Simulation summary

Lu2ScBiO6 (R3) / MACE-MPA-0+D3(BJ) (machine-learned potential) / ΔHf -3.2 eV atom⁻¹
Ga₂S₂Te (No. 160) / r2SCAN+rVV10 / mass density 5.135 g/cm³ / nearest-neighbor distance averaged over all atoms 2.510 Å / cell length a 3.617 Å / length of lattice vector c 28.36 Å / Ga-site bond length averaged over the 6 nearest neighbours 2.592 Å
GaMgLiO₃ (No. 44) / PBEsol / bulk modulus K 148 GPa
zirconium(II) fluoride (No. 160) / DD-PBE0 / calculated band gap 2.4 eV
Ru₂MoV₃ (No. 123) / SG4 / volume per atom 13 Å³/atom
Au₂TaMg (No. 123) / LAK / volume per atom 18 Å³/atom
GaAl3N4 (C2/m), -1% biaxial strain in the (001) plane / PBEsol / volume per atom 8 Å³/atom
Zn₂HgCdMg₂Te₆ (No. 3), biaxially strained by +2.4% in the (001) plane / PBEsol / volume per atom 29 Å³/atom
ZnNiLa₂ (No. 38), at 1.5 GPa / OFR2 / density of electronic states g(E) within roughly 0.2 eV on either side of the Fermi level 0.992 states/eV per atom / average band velocity magnitude at EF 2.414 10⁵ m/s
ZnC₄H₄Se₄ (No. 5) / PBEsol / volume per atom 18 Å³/atom
α-stannous selenide (No. 62), +4.5% [010]/[100] shear strain / r2SCAN+rVV10 / nearest-neighbor distance averaged over all atoms 2.751 Å / distance from selenium to the closest atom in its first coordination shell 2.751 Å / maximum first-shell Se–neighbour separation r_max 2.774 Å
bismuth oxyselenide (No. 139), biaxially strained by -3% in the (110) plane / PBEsol / lowest optical-branch frequency at the BZ center (negative for an imaginary mode) 58.89 cm⁻¹ / κl,avg (300 K) 4.392 W m⁻¹ K⁻¹ / lattice thermal conductivity perpendicular to the c axis at 300 K 5.387 W m⁻¹ K⁻¹ / lattice thermal conductivity in the c direction at 300 K 2.402 W m⁻¹ K⁻¹ / lattice thermal conductivity (κxx + κyy + κzz)/3 at 300 K with one isotope per element 4.453 W m⁻¹ K⁻¹; vs experiment: unstrained Bi2O2Se (I4/mmm): thermal conductivity = 1 W/(m K) (polycrystal, 295 K, measured total); unstrained Bi2O2Se (I4/mmm): thermal conductivity = 1.74 W/(m K) (single crystal, in the basal plane, 300 K, frequency-domain thermoreflectance), thermal conductivity = 0.92 W/(m K) (single crystal, along c, 300 K, frequency-domain thermoreflectance)
Au2SnBr6 (R-3), at 4 GPa / HSE06+D3 (remark: doubtful: two programs disagree under rVV10) / length of lattice vector c 17.73 Å
BiIn₂Ni₄Ti₄Sb (No. 82) / PBEsol / bulk modulus K 132 GPa
Al₂Cu₂PtIrZr₂ (No. 115) / HSE06 / calculated band gap 0.0 eV
AgSrP (No. 187) / r2SCAN / density of electronic states g(E) within roughly 0.2 eV on either side of the Fermi level 0.128 states/eV per atom
ordered Cs₁.₅Na₁.₅P (No. 166) / PET-OMat-S (machine-learned potential) / Hill shear modulus 2.96 GPa / isotropic Young's modulus in the Voigt–Reuss–Hill (VRH) scheme 8.16 GPa / C11 15.94 GPa / C12 7.36 GPa / C13 8.35 GPa / C33 23.32 GPa
GaZn₃Ti₂ (No. 25), lattice parameters set to Zr₂Zn₃Ga values / optB88-vdW / density of electronic states g(E) within roughly 0.2 eV on either side of the Fermi level 0.761 states/eV per atom
TlPSSe₂ (No. 71) / PBEsol / calculated smallest direct gap 0.761 eV
ordered Sn₀.₂₅Si₀.₇₅ (No. 115), ε_[100] = +1.5%, uniaxial / r2SCAN / volume per atom 24 Å³/atom
HfBa₂Se₄ (No. 139), biaxially strained by +0.5% in the (001) plane / PBEsol / calculated band gap 0.3 eV
AlGa₂BAs₄ (No. 111) / PBEsol (remark: doubtful) / static k value 15
Al₃Cu₃SiSe₈ (No. 81) / HSE06 / volume per atom 23 Å³/atom
MgY3C (Pm-3m) / PBEsol / isotropic Poisson ratio (VRH) 0.286 / isotropic aggregate VP 5.228 km s⁻¹ / shear sound speed (polycrystalline) 2.860 km s⁻¹ / θD from elastic constants 329.3 K